DFT results

1. AgAu, thin (11-20)-oriented layer, around 9 Å thick, {110} surface in the parent cubic setting, substitutional Hg on the outermost Ag sites: DFT (PBE) calculated Eg 0.00 eV
2. alpha-PbO2-type germania: r2SCAN+D3(BJ) calculated Eg 2.02 eV [experiment: GeO2 (rutile, P42/mnm): band gap = 4.68 eV (10 K, optical absorption)]